1. wurtzite zinc monoselenide (space group P63mc, hexagonal), ε = -2.25% along [1-100], all other strain components zero: HISS calculated Eg (direct) 2.925 eV, mh* (harmonic average over directions) 0.382 m_0, energy difference ΔE with respect to the unstrained lattice 4.096 meV/atom, applied uniaxial stress (σ > 0 for tension) -2.603 GPa [observed: unstrained ZnSe (wurtzite, P63mc): band gap = 2.83 eV (300 K); unstrained ZnSe (zincblende, F-43m): hole mass = 0.6 m_e]
2. C4H6N6O3 (space group C2/c, monoclinic), -1.2% isotropic strain within the (001) plane: r²SCAN+D3(BJ) calculated Eg (direct) 2.345 eV
3. calcite-type indium(III) borate (space group R-3c, rhombohedral), [1-100] axis strained uniaxially by -1%: r2SCAN meta-GGA calculated Eg (direct) 4.053 eV
4. HfSn2S2Se4 (space group Cm): LC-ωPBE calculated Eg (direct) 6.299 eV
5. C22H24S2 (space group P-1, triclinic), at p = 1.5 GPa: r²SCAN+rVV10 calculated Eg (direct) 2.651 eV
6. GaSeBr7 (space group Pc), +2% uniaxial strain along [100]: r²SCAN+D3(BJ) calculated Eg (direct) 2.497 eV
7. carbon diselenide (CSe2) (space group Cmce, orthorhombic), at p = 3 GPa: DD-r²SCANH calculated Eg (direct) 2.460 eV
8. orthorhombic barium silicide: GW (G0W0@r²SCAN) calculated Eg (direct) 1.576 eV [observed: BaSi2 (Pnma): smallest direct gap = 1.39 eV (film, 500 nm, 295 K, direct absorption edge from photocurrent spectrum)]